{"compound": "spinel ZnFe2O4", "space_group": "Fd-3m", "experimental value": "shear modulus 62.5 GPa (single crystal, Hill average of ultrasonic elastic constants of Watanabe et al.), C11 233.8 GPa (single crystal, 0 K, ultrasound velocity), C12 148.4 GPa (ultrasonic phase comparison)", "method": "r²SCAN+D3", "isotropic shear modulus [GPa]": 70.5, "isotropic Young's modulus [GPa]": 188, "isotropic Poisson's ratio": 0.332, "elastic constant C11 [GPa]": 251, "elastic constant C12 [GPa]": 154, "elastic constant C13 [GPa]": 154}
{"compound": "C54-TiSi2", "experimental value": "volume 14.14 Å³/atom (diffraction)", "method": "r²SCAN+D4", "volume [Å³/atom]": 13.8}
{"compound": "CsLu7S11", "space_group": "Cmce", "system": "cell and ions relaxed in r2SCAN+rVV10", "method": "r²SCAN with spin-orbit coupling", "calculated band gap [eV]": 2.15}
{"compound": "HfMo2", "space_group": "Fd-3m", "experimental value": "a = 7.56 Å (C15 Cu2Mg type)", "method": "HSE06", "lattice constant a [Å]": 7.527}
{"compound": "Ce3Al", "space_group": "P63/mmc", "method": "BLYP", "longitudinal speed of sound [km/s]": 3.01, "transverse speed of sound [km/s]": 1.59, "Debye temperature [K]": 172}
{"compound": "Ti4Ni2O", "space_group": "Fd-3m", "method": "r²SCAN+rVV10", "bulk modulus [GPa]": 177}
{"compound": "CsCl-type TmAu", "space_group": "Pm-3m", "experimental value": "volume 21.73 Å³/atom (diffraction)", "method": "PBE", "volume [Å³/atom]": 22.4}
{"compound": "L21 Ni2HfAl", "method": "HSEsol", "net magnetic moment [μB/atom]": 0.15}